First-principles data

magnesium cadmium tin sulfide MgCdSnS3 [P3m1, #156], (11-20) in-plane biaxial strain of -0.5% by PET-OMat-S (machine-learned potential) -> min. optical phonon freq. at Γ (imag. as negative) 59.36 cm⁻¹
intermetallic MgY2Al7 [P-4m2, #115] by HISS -> theoretical E_gap 0.00 eV
Ni6GeSi2 [P-62m, #189] by HSE06 (remark: doubtful: it relaxed to a cell whose proportions differ from the given one's by over 8%) -> mean density of states in a window of roughly ±0.2 eV centred on E_F 0.186 states/eV per atom
intermetallic LaAuPdIn [R3m, #160] by mBEEF -> mean density of states in a window of roughly ±0.2 eV centred on E_F 0.581 states/eV per atom, mean magnitude of the group velocity on the Fermi surface 5.505 10⁵ m/s
intermetallic La2Ni2Al [Immm, #71] by HSE06 -> min. optical phonon freq. at Γ (imag. as negative) 89.63 cm⁻¹
tungsten aluminum germanide W6AlGe [Pm-3, #200] by r²SCAN+rVV10 -> volume 15.2 A^3/atom
Hf3S4Te2 [C2/m, #12], (100) in-plane biaxial strain of -2% by r²SCAN+D3(BJ) -> min. optical phonon freq. at Γ (imag. as negative) 13.37 cm⁻¹
AgBiSeF2 [Cmcm, #63] by WC (remark: doubtful: it includes the strain energy of another functional's geometry) -> formation energy per atom -1.24 eV/atom
Ba3B2Sn3O12 [P-62m] by SevenNet-0 (machine-learned potential) -> arithmetic mean of the Voigt and Reuss shear moduli 45.03 GPa, polycrystalline Young's modulus (Hill) 120.4 GPa, elastic modulus C11 194.0 GPa, elastic modulus C12 88.13 GPa, elastic modulus C13 83.75 GPa, elastic modulus C33 204.6 GPa
InAl3N3P [Pm, #6], -2.25% biaxial (001) strain at constant perpendicular cell length by r²SCANh -> theoretical E_g^dir 0.817 eV
V3Ag4 [P6/mmm], on the lattice of V3Pd4 by vdW-DF-cx -> mean density of states in a window of roughly ±0.2 eV centred on E_F 0.824 states/eV per atom
gallium aluminum nitride GaAl2N3 [I4/mmm, #139], (001) in-plane biaxial strain of -1.6% by PBEsol -> theoretical E_gap 2.56 eV; vs experimental value: GaAl2N3 (alloy, P63mc): band gap = 4.87 eV (film, optical transmittance and reflectance)
strontium copper oxide SrCu2O2 [I41/amd, #141], -2% [001] uniaxial strain by r²SCAN+D4 -> min. optical phonon freq. at Γ (imag. as negative) 55.48 cm⁻¹, average high-frequency dielectric constant 5.610, n_∞ (orientational average) 2.369, optical anisotropy Δn (n_e − n_o) -0.050
trigonal AgC2N3 [P3121, #152], sheared by +2.25% between the [0001] and [11-20] axes by HSE06 -> theoretical E_gap 4.48 eV
PtNi2Al [I-4m2] by AM05 -> magnetization M 0.05 μ_B/atom
intermetallic Sc5Co4Ni [P4/mmm, #123] by HSE06 -> mean density of states in a window of roughly ±0.2 eV centred on E_F 0.336 states/eV per atom, near-E_F spin polarization 14.58 %, maximum local spin moment 1.495 μB
intermetallic MoIr2Al [P4/mmm, #123] by vdW-DF-C09 -> theoretical E_gap 0.00 eV
tantalum zirconium carbide Ta2ZrC3 [P4/nmm, #129] by PBEsol -> mean density of states in a window of roughly ±0.4 eV centred on E_F 0.284 states/eV per atom
intermetallic AgCuAu2 [Pmm2, #25] by PBEsol -> bulk modulus B_0 156 GPa
Be3ZnS2Se2 [R3m, #160], -4.5% biaxial (0001) strain at constant perpendicular cell length by HSE06 -> theoretical E_g^dir 3.421 eV
GeSi6C [P3m1, #156] by HSE06 -> min. optical phonon freq. at Γ (imag. as negative) 69.66 cm⁻¹
lanthanum iridium germanide LaIrGe [P-6m2, #187] by PET-OMat-S (machine-learned potential) -> formation energy per atom -0.80 eV/atom
SOBr2 [P21/m, #11] by rVV10 -> volume 25.8 A^3/atom
ordered Al2As0.5Sb0.5Bi [P2/m, #10], at 1 gigapascals by LDA -> mean density of states in a window of roughly ±0.2 eV centred on E_F 0.432 states/eV per atom
Mg2Bi2O7 [C2/m] by HSE06 -> Debye temperature Θ_D from the average sound velocity 296.6 K
CaRu2GeAs [I4mm, #107] by r²SCAN+SOC -> volume 18.0 A^3/atom
intermetallic MoPt2Ag [P4/mmm, #123] by PBEsol (remark: without LO-TO splitting) -> highest-frequency Γ mode without LO–TO splitting 239 cm⁻¹
CuAu-ordered CuInS2 [P-4m2, #115], (100) in-plane biaxial strain of +3% by SCAN (remark: doubtful: the gap is so narrow that the bands may be crossed or inverted) -> theoretical E_gap 0.04 eV; vs experimental value: unstrained CuInS2 (I-42d): band gap = 1.56 eV
ZrV2S4Se2 [P-3m1, #164], (0001) in-plane biaxial strain of -2.25% by LDA (remark: doubtful) -> volume 17.6 A^3/atom
SrCaAuAg [F-43m] by PBEsol -> elastic modulus C44 18.93 GPa, Drude ħω_p (rms average over x, y and z) 5.750 eV, orientation-averaged ρλ product 10.48 10⁻¹⁶ Ω m², polycrystalline Poisson's ratio ν (Hill average) 0.322, speed of sound (longitudinal, polycrystalline) 3.084 km s⁻¹, transverse sound velocity v_t of the polycrystalline aggregate 1.579 km s⁻¹
ScAgZnAl [F-43m] by r²SCAN -> theoretical density 6.025 g cm⁻³, mean nearest-neighbour distance 2.800 Å, a-axis length 6.466 Å, avg. NN distance at the Ag site (8 neighbors) 2.800 Å
AlB2P3 [P3m1, #156] by SevenNet-0 (machine-learned potential) -> min. optical phonon freq. at Γ (imag. as negative) 113.8 cm⁻¹